Calculated properties

IrCoNiPdSi8 (space group R3m, no. 160) by PET-OMat-S (machine-learned potential) -> formation energy from the elements -0.38 eV per atom
ordered Na0.5Li0.5Ba3N (space group P-6m2, no. 187), (0001) biaxial strain, ε = +2% by RPBE -> average volume per atom 43.1 A^3/atom
Bi2TaOsO8 (space group I-4, no. 82) by PBE -> theoretical band gap 0.00 eV
NiAs-type MoN (space group P63/mmc) by PBEsol -> average volume per atom 9.8 A^3/atom [measured: MoN (P63mc): volume 10.01 Å³/atom (diffraction)]